Calculated properties

C₃H₁₂N₁₂O₂ (space group P1̄)
functional: hybrid DFT (HSE06)
calculated band gap: 4.45 eV

thallium gallium uranium bromide TlGa₂UBr₈ (space group P2/m)
functional: hybrid DFT (HSE06)
calculated band gap: 0.83 eV

hafnium titanium nickel arsenide HfTi₂Ni₄As₄ (space group Pm)
functional: DFT (r2SCAN)
calculated band gap: 0.00 eV

At6 Cs2 K1 Th1 (space group P4/mmm)
functional: hybrid DFT (HSE06)
calculated band gap: 0.00 eV

Nb3SeBr4Cl3 (space group P3m1)
functional: hybrid DFT (HSE06)
calculated band gap: 1.65 eV

O3 Pd1 Se1 (space group P2₁/m)
functional: GW (G₀W₀@r2SCAN)
calculated band gap: 2.87 eV
experiment: O3 Pd1 Se1 (P21/m): optical gap 2.71 eV (nanostructure, 2 layers, UV-vis absorption)

Cm2Tc2O7 (space group Fd-3m)
functional: DFT (r2SCAN)
calculated band gap: 1.45 eV

Y-Rh-Ga compound YRh₂Ga₂ (space group I4/mmm)
functional: DFT (r2SCAN)
calculated band gap: 0.00 eV